First-principles data

| compound | symmetry | case | functional | calculated widest gap near the Fermi level [eV] | calculated gap between filled and empty levels [eV] | measured |
|---|---|---|---|---|---|---|
| beta-Li3Sb | - | - | PBE0 | 1.909 | 1.909 | band gap = 1.25 eV (β) |
| AlGa3O6 | No. 8 | neutral aluminum on the gallium site (site 3 of 3), supercell of 30 atoms | DFT (LDA) | 2.507 | 2.507 | Al0.5Ga1.5O3 (alloy, monoclinic beta, C2/m): band gap = 5.15 eV (film, XPS energy loss onset) |
| GeSiO4 | No. 14 | neutral vacant oxygen site (next to 1 Ge and 2 Si), supercell of 36 atoms | DFT-HSE06 | 3.764 | 3.764 | - |
| WMoS2Se2 | P-6m2 | neutral Se-on-S antisite, 24-atom cell | HSE06@PBE | 1.269 | 1.269 | WMoS2Se2 (alloy, P63/mmc): optical gap = 1.74 eV (nanostructure, UV-Vis absorbance) |
| Zn2GaAl3O8 | R-3m | neutral Zn vacancy, 28-atom cell | revPBE+D3(BJ) | 3.475 | 0.000 | - |
| HfGe5N8 | I-4 | neutral N vacancy (next to 2 Ge and 1 Hf), 28-atom cell | DFT-r2SCAN | 0.772 | 0.241 | - |
| Zr2GeSiO8 | No. 82 | neutral silicon on the zirconium site (site 1 of 2), supercell of 24 atoms | WC | 2.601 | 2.601 | - |
| beta-Si3N4 | - | - | PBE0@PBE | 6.433 | 6.433 | Si3N4 (amorphous): band gap = 5.0 eV (298 K) |
| FeSi-type OsSi | P213 | - | DFT-HSE06 | 1.163 | 1.163 | band gap = 0.34 eV (direct) |
| SiGe | No. 160 | biaxially strained by +0.5% in the (0001) plane ({111} in cubic notation) | DFT-PBEsol | 0.349 | 0.349 | Si0.5Ge0.5 (alloy, amorphous): optical gap = 1.45 eV (film, hydrogenated a-Si,Ge:H, about 50 at.% Ge, glow discharge, Tauc plot) |
| GeC7 | No. 215 | silicon substituting for germanium, 1-in-8 replacement | DFT-r2SCAN | 2.667 | 2.667 | - |
| CuPt-ordered Ga2PAs | - | tellurium substituting for arsenic, doped with 14.3% tellurium | DFT-PBE | 0.573 | 0.000 | undoped Ga2PAs (alloy, F-43m): band gap = 2.0 eV (300 K) |
| Mg2SiO4 | No. 227 | aluminum substituting for silicon, 1-in-8 replacement | DFT-PBE | 4.718 | 0.000 | undoped Mg2SiO4 (forsterite, Pnma): optical gap = 7.5 eV (single crystal, onset of absorption, possibly excitonic, band gap may be higher, optical transmission) |
| rhombohedral Al4C3 | - | - | DFT-HSE06 | 2.162 | 2.162 | band gap = 2.3 eV (single crystal, optical absorption) |
| diamond cubic Si | Fd-3m | In substituting for Si, 1 in 32 | DFT (LDA) | 0.369 | 0.000 | undoped Si (adamantine, Fd-3m): band gap = 1.12 eV (300 K) |
| Zn3S2Se | No. 156 | - | HSE06@PBE | 2.664 | 2.664 | - |
| NaSrAs | P-62m | - | rev-vdW-DF2 | 0.898 | 0.898 | - |
| AgNO2 | No. 44 | gold substituting for silver, 1-in-8 replacement | rev-vdW-DF2 | 1.058 | 1.058 | - |
| La2SSe2 | No. 187 | - | HSE06@PBE | 2.374 | 2.374 | - |
| BaI2 | No. 157 | neutral vacant iodine site (11-fold site), supercell of 27 atoms | DFT-r2SCAN | 3.135 | 0.123 | - |
| GeSi5N8 | Pm | neutral Si vacancy (site 4 of 5), 28-atom cell | optB88-vdW | 3.183 | 0.000 | - |
| GeBi2Sb2Te7 | No. 156 | - | DFT-HSE06 | 0.452 | 0.452 | - |
| MnLi2SiO4 | No. 42 | neutral vacant oxygen site (site 2 of 2), supercell of 32 atoms | PBE+U | 2.781 | 2.781 | - |
| Sn4S7Se | P1 | Te substituting for S (site 4 of 7), 1 in 14 | HSE06@PBE | 1.383 | 1.383 | - |
| W4SeS7 | No. 8 | neutral vacant sulfur site (site 5 of 7), supercell of 24 atoms | HSE06@PBE | 1.011 | 1.011 | - |
| Sb2S3 | - | iodine substituting for sulfur (6-fold site) in a sheet, doped with 16.7% iodine, biaxially strained in-plane by -0.5% | DFT-PBEsol | 0.373 | 0.000 | - |
| Cd2SSe | No. 160 | - | DFT-HSE06 | 1.602 | 1.602 | - |
| K4HgP2 | R-3m | Ba substituting for K (9-fold site), under +0.8% of biaxial strain in the (0001) plane, 25% Ba | DFT-HSE06 | 1.112 | 0.000 | - |
| In2Sc4YN7 | No. 8 | neutral yttrium on the scandium site (site 4 of 4), supercell of 28 atoms | DFT-PBEsol | 0.784 | 0.784 | - |
| LiF | No. 225 | hydrogen substituting for fluorine, 1-in-27 replacement | DFT-r2SCAN | 8.095 | 8.095 | undoped LiF (NaCl structure, Fm-3m): band gap = 13.6 eV |
| alpha-cristobalite SiO2 | - | neutral vacant oxygen site, supercell of 24 atoms | PW91 | 6.005 | 6.005 | undoped SiO2 (quartz, P3121): band gap = 9.0 eV (approximate) |
| As2Se3 | - | sheet | HSEsol | 1.241 | 1.241 | - |